Cu2Al2Se3S [C2] was studied in DFT (r2SCAN), where its crystal density equals 4.50 g cm⁻³, its formation energy with respect to competing phases equals 4 meV atom⁻¹ and its crystal binding energy relative to isolated atoms equals 3.99 eV atom⁻¹.
Within DFT (r2SCAN), Mn2Rh [I4/mmm, no. 139] is found to have an average energy of a set of vacancies of 1.81 eV.
Within r²SCAN+rVV10, a (11-23)-oriented surface of selenium hexafluoride (SeF6) [R-3, no. 148] is found to have an E_surf of 0.12 J/m^2.
Within r²SCAN+U, a ScCr(BO3)2(10-14) slab [R-3, no. 148] is found to have an energy change upon H2O adsorption on a metal or metalloid ion of -1.44 eV, an energy change upon CO adsorption on a metal or metalloid ion of -0.83 eV and a ΔΔE_ads(CO − H2O) at a metal/metalloid ion site of 0.61 eV.
MgZnTeSe [P3m1, no. 156] was studied in hybrid DFT (HSE06), where its calculated minimum direct band gap equals 2.52 eV, its calculated E_g^SOC equals 2.23 eV, its crystal density equals 4.41 g cm⁻³ and its formation energy with respect to competing phases equals 26 meV atom⁻¹.
Te_Zr in Hf7ZrO16 [P-1, no. 2] was studied in the study of a defect in HSE06 (with r²SCAN's lattice and size correction), where its HSE06 donor charge transition level below the conduction band minimum equals 3.68 eV and its HSE06 energy separation between the deepest defect level and the nearest band edge equals 1.95 eV.
langasite-type La3Ga5HfO14 was studied in hybrid DFT (HSE06), where its calculated band gap E_g equals 5.58 eV.
Within DFT (r2SCAN), HoPd3S4 [Pm-3n, no. 223] is found to have a formation energy from the elements of -1.04 eV atom⁻¹.
Within hybrid DFT (HSE06), CaB4O7 [Pmn21] is found to have a calculated minimum direct band gap of 8.90 eV, a crystal density of 3.35 g cm⁻³ and a formation energy with respect to competing phases of 18 meV atom⁻¹.
Within DFT (r2SCAN), Ga32Al15SbO72 [P3] is found to have a formation energy from the elements of -2.41 eV atom⁻¹.
RbNa8Hg4 [I4/mmm, no. 139] was studied in r²SCAN+rVV10, where its bulk modulus K equals 16 GPa.
Within r²SCAN+rVV10, LaZn3In [Cmme, no. 67] is found to have a mean atomic volume of 20.7 Å^3/atom.
Within DFT (r2SCAN), Ni5Rh4 [I4/mmm, no. 139] is found to have a bulk modulus K of 225 GPa.
Within r²SCAN+rVV10, Al2Ge2O7 [P21/c] is found to have a mean atomic volume of 11.3 Å^3/atom. Experiment gives Al2Ge2O7 (C2/c) a volume of 11.39 Å³/atom (diffraction).
HgCd4S5 [R3m, no. 160] was studied in optB86b-vdW, where its mean atomic volume equals 25.5 Å^3/atom.
Within DFT (r2SCAN), Fe4In [I4/m, no. 87] is found to have a largest atomic magnetic moment of 2.79 Bohr magnetons, a magnetization of 1.82 T, an absolute value of the spin polarization at E_F of 50 % and an E(lowest non-FM order) − E(FM) of 193 meV per magnetic atom.
Within r²SCAN+rVV10, Va_Cu^0 in Rb2Cu2ZrTe4 [C222, no. 21] (under copper-rich conditions) is found to have a defect formation enthalpy ΔH_f of 0.87 eV.
Within the study of adsorption in HSE06 (starting from r²SCAN's structures), a HfTi3N(0 1 0) slab [Pmn2_1, no. 31] is found to have an adsorption energy E_ads of H at the HSE06 level of -1.22 eV, an adsorption energy E_ads of N at the HSE06 level of -2.89 eV and a hydrogen adsorption energy minus nitrogen adsorption energy with the HSE06 hybrid functional of 1.68 eV.
an Y3TaO7(0 1 1) slab [C222_1, no. 20] was studied in HSE06, as a correction to r²SCAN, where its HSE06 electron affinity equals 2.08 eV and its HSE06 depth of the valence band maximum below the vacuum level equals 7.31 eV.
LiBa3Pb3 [C2/m, no. 12] was studied in r²SCAN+rVV10, where its mean atomic volume equals 37.2 Å^3/atom.
Cu(NH3)2(C2N3)2 [P2_1/c, no. 14] was studied in r²SCAN+rVV10, where its modulus of rigidity equals 8 GPa and its E-modulus equals 20 GPa.
The (100) surface of SnGe [F-43m] was studied in DFT (r2SCAN), where its E_surf equals 0.84 J/m^2.
Within DFT (r2SCAN), potassium tellurite (K2TeO3) [P-3, no. 147] is found to have a modulus of rigidity of 15 GPa and an E-modulus of 38 GPa.
Co8GaO4(PO4)3F4 [P1, no. 1] was studied in r²SCAN+U, where its magnetic moment per atom equals 0.00 μB/atom.